Simulation summary

GGA-PBE run on Pt5InP (P4/mmm) finished: mean atomic volume = 16.1 Å³/atom
GLLB-SC run on gallium selenide (GaSe), free-standing 2D crystal, uniaxial Δa/a0 = +1%, with a the shortest lattice vector (remark: doubtful) finished: directional harmonic mean hole mass ⟨1/mh*⟩⁻¹ = 2.689 mₑ
rev-vdW-DF2 run on HgSiNP (P-6m2) finished: lattice parameter a = 3.796 angstrom, c-axis lattice parameter = 6.296 angstrom, mass density = 5.783 g/cc, mean NN distance = 2.192 angstrom
DFT-LDA run on MgNiO2 (R-3m) finished: magnetization M = 0.50 μ_B/atom
GGA-PBE run on full-Heusler MnRh2Sn finished: mean atomic volume = 15.6 Å³/atom; vs expt.: volume = 15.20 Å³/atom (diffraction)
PBEsol+U run on spinel cobalt rhodite, (001) biaxial strain, ε = +2% finished: electron effective mass m* = 0.47 mₑ
GGA-PBE run on antimony (Sb) (Pm-3m) finished: mean atomic volume = 30.2 Å³/atom; vs expt.: volume = 31.55 Å³/atom (diffraction)
vdW-DF run on Pt2AgZn (P4/mmm) finished: electronic density of states near the Fermi level (within about 0.2 eV) = 0.315 states/eV per atom, average Fermi velocity = 9.752 10⁵ m/s